{"formula": "AgLaF₄", "sg": "P4/mmm", "xc": "r2SCAN", "V/N [Å3/atom]": 15.9}
{"formula": "YTeH", "sg": "P-6m2", "xc": "r²SCAN+rVV10", "hole effective mass (harmonic mean over directions) [mₑ]": 0.212}
{"formula": "SrIrRhO6", "sg": "P312", "xc": "PBEsol", "V/N [Å3/atom]": 13.6}
{"formula": "Ta₂MoAlN₂", "sg": "P4/nmm", "xc": "PBEsol", "remark": "without LO-TO splitting", "top zone-centre optical mode [cm^-1]": 554}
{"formula": "MgZn5Se6", "sg": "Pmm2", "xc": "PBEsol", "V/N [Å3/atom]": 23.0}
{"formula": "InNiSn", "sg": "P4₂/mmc", "xc": "PET-OMat-S (machine-learned potential)", "remark": "without LO-TO splitting", "top zone-centre optical mode [cm^-1]": 180}
{"formula": "Ca2As", "sg": "I4/mmm", "xc": "SCAN+rVV10", "V/N [Å3/atom]": 27.1}
{"formula": "TiTaSi₂", "sg": "Immm", "xc": "PBEsol", "formation energy from the elements [eV/atom]": -0.48}
{"formula": "PbSn₂Te₃", "sg": "Immm", "xc": "PBEsol", "remark": "without LO-TO splitting", "top zone-centre optical mode [cm^-1]": 113}
{"formula": "BaTiO₃", "sg": "Amm2", "experiment": "a = 3.99, b = 5.669, c = 5.682 Å (diffraction, on the paper's own axes); BaTiO3 (P4mm): density = 5800 kg/m³ (literature input to plate model)", "xc": "r2SCAN", "unit-cell parameter a [angstrom]": 3.963, "b-axis lattice constant [angstrom]": 5.716, "c-axis length [angstrom]": 5.748, "mass density [g/cm3]": 5.947, "average nearest-neighbor distance [angstrom]": 2.064, "shortest Ba nearest-neighbour distance [angstrom]": 2.770}
{"formula": "Ni₅AuSn₆", "sg": "R-3", "xc": "PET-OMat-S (machine-learned potential)", "B0 [GPa]": 106}
{"formula": "ordered Sn₀.₂Si₀.₃Ge₀.₅", "sg": "R3m", "case": "shear strain of +2.25% between the [0001] and [1-100] directions", "xc": "HSE06", "theoretical bandgap energy [eV]": 0.37}
{"formula": "PoO₂", "sg": "Fm-3m", "case": "+3% biaxial strain in (001), no Poisson relaxation", "xc": "r2SCAN", "remark": "without LO-TO splitting", "top zone-centre optical mode [cm^-1]": 448}
{"formula": "Mg₂AlNbO₆", "sg": "R3", "xc": "r2SCAN", "remark": "without LO-TO splitting", "top zone-centre optical mode [cm^-1]": 802}
{"formula": "ordered MgS₀.₂₅Se₀.₂₅Te₀.₅", "sg": "P3m1", "xc": "MACE-MPA-0 (machine-learned potential)", "V/N [Å3/atom]": 29.7}
{"formula": "V4NiPd", "sg": "Cmmm", "case": "-3% biaxial strain in the (001) plane", "xc": "SevenNet-l3i5 (machine-learned potential)", "strain-induced change in total energy [meV/atom]": 8.607, "avg. in-plane stress (+ = tension) [GPa]": -3.103}